Q: What does r²SCAN0 give for ordered Mg0.25Cd0.75O (No. 65) (Imma ordered phase) (remark: doubtful: it includes the strain energy of another functional's geometry)?
A: The configurational energy (Cmmm ordering taken as zero) is 0.013 meV/atom.

Task: estimate the PBEsol+SOC result for AgCu4Ir (No. 156).
Answer: electronic DOS in a window of about ±0.2 eV centered on the Fermi energy 0.480 states/eV per atom

Q: What does EAM (force field) give for Ni6CoW (No. 69)?
A: The bulk elastic modulus is 191 GPa.

Task: estimate the LDA result for MoVN2 (No. 187) (remark: doubtful: it includes the strain energy of another functional's geometry).
Answer: formation energy per atom -1.21 eV atom⁻¹

Q: What does TASK give for Cd3SiO (Imma)?
A: The electronic DOS in a window of about ±0.2 eV centered on the Fermi energy is 0.114 states/eV per atom.

Q: What does DD-RSH-CAM give for H8NC3Cl (No. 14)?
A: The calculated energy gap is 9.34 eV.

Task: estimate the r²SCAN result for α-AgGaO2 (No. 166).
Answer: calculated direct gap E_g,dir 2.294 eV
Measurements on AgGaO2 (Pna21) find a band gap of 2.19 eV (powder).

Q: What does PBEsol give for Li4EuP3 (No. 123)?
A: The D_calc is 3.446 g/cm^3, the average distance from each atom to its closest neighbor is 2.444 Å, the lattice parameter a is 4.077 Å, the cell length c is 7.905 Å and the average Li-site bond length (9 nearest neighbors) is 2.681 Å.

Task: estimate the PBEsol+DMFT result for PtRh5Fe2 (No. 139) (+3% (001) biaxial strain, out-of-plane dimension fixed).
Answer: maximum PM-phase persistent d-shell moment 2.813 μB and largest instantaneous d-electron local moment 3.001 μB

Q: What does HSE06+D3 give for rhombohedral Se (R-3) (at 3 GPa) (remark: doubtful: two programs disagree under rev-vdW-DF2)?
A: The calculated direct gap E_g,dir is 2.067 eV.
In experiments on Se (P3221) at ambient pressure, the smallest direct gap is 1.95 eV (at an unstated temperature).

Task: estimate the HSE06 result for InRuNbSc (No. 99).
Answer: calculated energy gap 0.00 eV

Q: What does HSE06 give for Au2TlKI4 (No. 23)?
A: The calculated direct gap E_g,dir is 3.533 eV.

Task: estimate the r²SCAN result for lead metastannate (PbSnO3) (No. 140) ((001) plane strained biaxially by -1.5%).
Answer: atomic volume 13.3 Å^3/atom
When unstrained PbSnO3 (Fd-3m) is measured, the volume is 15.39 Å³/atom (diffraction).

Task: estimate the rev-vdW-DF2 result for VMo3S8 (No. 187) ((0001) plane strained biaxially by +1.5%).
Answer: electronic DOS in a window of about ±0.4 eV centered on the Fermi energy 0.170 states/eV per atom, spin polarisation in the vicinity of the Fermi level -20.64 %, max. atomic spin moment m_s 0.681 μB, strain energy 6.088 meV/atom and average of the two in-plane principal stresses (tension taken as positive) 3.730 GPa

Task: estimate the HSE06+D3(BJ) result for Sn2NbSSe5 (No. 156) (6 GPa).
Answer: calculated energy gap 0.00 eV

Task: estimate the HSE06 result for NiPt2Mo3Si3 (No. 156).
Answer: calculated energy gap 0.00 eV

Q: What does PBEsol+U+SOC give for Al3CuP2Te2 (No. 115) (remark: without LO-TO splitting)?
A: The highest phonon wavenumber at q = 0 (without LO–TO splitting) is 416 1/cm.

Task: estimate the sX-LDA result for Sc2AgCuS3Te (No. 8).
Answer: calculated energy gap 1.91 eV

Q: What does PBEsol give for Nb5Se4 (No. 87)?
A: The electronic DOS in a window of about ±0.2 eV centered on the Fermi energy is 0.535 states/eV per atom, the Voigt–Reuss–Hill shear modulus is 59.81 GPa, the E_VRH is 155.2 GPa, the elastic constant C11 is 183.5 GPa, the elastic constant C12 is 113.6 GPa and the elastic constant C13 is 82.48 GPa.

Task: estimate the r²SCAN-L result for A15 niobium stannide (remark: doubtful: the cells may differ in a second way, such as a distortion that only some of them made, so their differences needn't come from the stated change).
Answer: electronic DOS in a window of about ±0.2 eV centered on the Fermi energy 1.460 states/eV per atom

Task: estimate the r²SCAN result for Ru6WTa5 (No. 71).
Answer: atomic volume 15.6 Å^3/atom

Q: What does LDA give for Ge2TeSe6 (No. 12) (+1.6% (010) biaxial strain, out-of-plane dimension fixed)?
A: The electronic DOS in a window of about ±0.2 eV centered on the Fermi energy is 0.161 states/eV per atom.

Task: estimate the r²SCAN result for In5AgCu3 (No. 119) (+4.5% [001]/[100] shear strain).
Answer: average distance from each atom to its closest neighbor 2.660 Å, smallest first-neighbour distance of silver 2.658 Å and maximum distance from Ag to its first-shell neighbors 3.212 Å

Task: estimate the PET-OMAD-S+D3(BJ) (machine-learned potential) result for C15H10O2 (No. 2) (3 GPa).
Answer: atomic volume 7.7 Å^3/atom
Experimentally, C15H10O2 (P-1) at ambient pressure has a volume of 9.78 Å³/atom (296 K, diffraction).